Q: What does r2SCAN+rVV10 give for a sheet of ScGeBiTe4 [R3m] (1 layer) (remark: doubtful)?
A: The valence band maximum below the vacuum level is 4.76 eV.

Q: What does r2SCAN give for a L10 iron palladium(110) slab [P4/mmm, #123] (9.4 Å thick film)?
A: The density of electronic states g(E) within roughly 0.2 eV on either side of the Fermi level is 0.678 states/eV per atom, the spin polarization near the Fermi level is -67.30 % and the largest single-site spin moment (m_max) is 3.338 μ_B.

Q: What does r2SCAN give for CsSnIBr2 perovskite [P4/mmm, #123] (remark: doubtful: the cell and its end members may not have kept one structure)?
A: The CsSnI3–CsSnBr3 mixing energy (Pm-3m endmembers as reference) is 5.457 meV per atom.

Task: estimate the PBE result for the (010) surface of MnP-type PdSi [Pnma] (6.9 Å film) (remark: doubtful: it includes the strain energy of another functional's geometry).
Answer: surface energy 1.49 J m-2

Q: What does r2SCAN+rVV10 give for monoclinic Ag1 Bi1 P2 Se6 [P21, #4] (remark: doubtful: it includes the strain energy of another functional's geometry)?
A: The E_form is -0.18 eV/atom.

Task: estimate the PET-OMat-S (machine-learned potential) result for rhombohedral Al1 Mg1 [R-3m, #166].
Answer: mean atomic volume 19.4 Å³ per atom

Task: estimate the PBE result for P substituting for C (next to 6 Zr) in Hf3Zr2C5 [R-3m] (6.67% P).
Answer: lattice constant a 3.332 Å, cell length c 40.86 Å, average distance from the dopant site to its 6 nearest neighbors 2.499 Å and relative change in volume per atom 2.643 %

Q: What does GW (G₀W₀@PBE) give for rocksalt common salt [Fm-3m, #225]?
A: The theoretical band gap is 8.06 eV.
In experiments on NaCl (Fm-3m), the band gap is 8.5 eV.

Q: What does PBEsol+D3(BJ) give for hexagonal lanthanum oxysulphide?
A: The theoretical lowest direct bandgap is 3.089 eV.

Q: What does RPBE give for a tetragonal nickelous oxide(101) slab [P42/mmc, #131] (9.7 Å thick film)?
A: The surface energy is 0.91 J m-2.

Task: estimate the SCAN result for the neutral Cu_i defect in rhombohedral C1 Ge3 Si3 Sn1 [R3m, #160] (32-atom cell, μi = μi(pure element)) (remark: doubtful: it includes the strain energy of another functional's geometry).
Answer: E_f 0.48 eV

Task: estimate the r2SCAN result for Sb substituting for As (next to 3 Al and 1 Ga) in Ga4Al3BN4As4 [P3m1] (1 in 8).
Answer: density of electronic states g(E) within roughly 0.4 eV on either side of the Fermi level 0.133 states/eV per atom

Task: estimate the PBEsol result for LaLuO3 [P-3m1].
Answer: lattice constant a 3.744 Å and cell length c 11.74 Å

Q: What does PBEsol give for Mn2SSe [R-3m]?
A: The largest single-site spin moment (m_max) is 4.013 μ_B.

Q: What does r2SCAN give for P substituting for C (next to 6 Ta) in Ta3TiC4 [Pm-3m] (1 in 16)?
A: The lattice constant a is 4.480 Å, the average distance from the dopant site to its 6 nearest neighbors is 2.399 Å and the relative change in volume per atom is 3.242 %.

Q: What does PBE give for monoclinic K1 La1 O6 Ti2 [Cm, #8]?
A: The lattice constant a is 5.605 Å, the length of lattice vector b is 5.584 Å and the cell length c is 7.856 Å.

Task: estimate the PBE+D3(BJ) result for a sheet of NbSe2 [P63/mmc] (1 layer).
Answer: energy of cleavage 0.73 J m-2

Q: What does PBE give for rhombohedral Ge2 Pb1 Si1 [R3m, #160]?
A: The B0 is 47 GPa.

Task: estimate the PBE+D3(BJ) result for the neutral Se_i defect in hexagonal In2 S1 Se1 [P-6m2, #187] (in-plane strain: +0.8% biaxial, plane: (0001), cell size: 32 atoms, μi = μi(pure element)).
Answer: E_f 1.59 eV

Task: estimate the PBE result for a monoclinic Ge1 Sb2 Sn1 Te5(010) slab [Cm, #8] (6.1 Å thick film).
Answer: valence band maximum below the vacuum level 4.43 eV

Q: What does MACE-MPA-0 (machine-learned potential) give for orthorhombic Al1 Co1 Ni4 Si4 [Cmmm, #65] (remark: doubtful: the cell and its end members may not have kept one structure)?
A: The CoNi4Al5–CoNi4Si5 mixing energy (Cmmm endmembers as reference) is -25.96 meV per atom.

Q: What does PBEsol give for Si substituting for Ga in zinc-blende GaP [F-43m] (6.25% Si)?
A: The lattice constant a is 5.423 Å, the average distance from the dopant site to its 4 nearest neighbors is 2.277 Å and the relative change in volume per atom is -0.871 %.

Q: What does PBE give for the (111) face of cuprite (red copper oxide) (5.0 Å thick film)?
A: The electron affinity (EA) is 4.49 eV.
Measurements on Cu2O (Pn-3m) find an electron affinity of 3.1 eV (approximate value).

Task: estimate the PBE0@PBE result for a rhombohedral Cd1 Pb1 S1 Se1(11-20) slab [R3m, #160] (4.2 Å thick film).
Answer: theoretical lowest direct bandgap 3.439 eV